DFT results

compound  space group  system  functional  average volume per atom [Å³ per atom]  measured
L12 MgAl3  -  -  DFT-r2SCAN  17.2  -
Y3SbTe2  Immm  -  r²SCAN+rVV10  29.2  -
(NO)(CO2)(BF4)  #2  -  r²SCAN+rVV10  12.6  -
BaPtO3  P63cm  -  DFT-r2SCAN  15.5  -
Th2N2S  #164  -  DFT-HSE06  19.2  -
TiNbS4  #194  -  r²SCAN+rVV10  19.3  -
NiHg4As4P6  #216  -  r²SCAN+rVV10  21.2  -
TiTcN  #123  -  DFT-r2SCAN  11.2  -
TmGaAs  Cmcm  no spin  DFT-r2SCAN  22.0  -
Co2Fe4TeSe5  #25  -  DFT-r2SCAN  22.8  -
TlBiP2Se6  #4  -  DFT-r2SCAN  28.0  TlBiP2Se6 (P21/c): volume 26.36 Å³/atom (273 K, diffraction)
Co4Be17Al3  #160  -  DFT-r2SCAN  8.9  -
Rh3IrP4Te4  #146  -  DFT-r2SCAN  18.6  -
Li2AsP  #14  -  DFT-r2SCAN  16.9  -
NiZnGe  F-43m  -  DFT-r2SCAN  14.6  -
GaAl4N5  R3m  -  DFT-r2SCAN  10.6  -
Zr3Nb13  #221  -  DFT-r2SCAN  18.8  -
Be3BAs4  #121  -  DFT-r2SCAN  16.2  -
copper iron selenide  #115  -  HSEsol  20.9  CuFeSe2 (P-42c): volume 21.12 Å³/atom (diffraction)
titanium diantimonide  #140  -  r²SCAN+rVV10  21.4  volume 21.42 Å³/atom (293 K, diffraction)
PbNb2O6  R3m  -  DFT-r2SCAN  14.1  -
HfNb5  P-3m1  -  r²SCAN+rVV10  18.5  -
Li2Ca3NiO6  #12  -  DFT-r2SCAN  10.9  -
CuAsTeSe  P21/m  -  r²SCAN+rVV10  24.9  -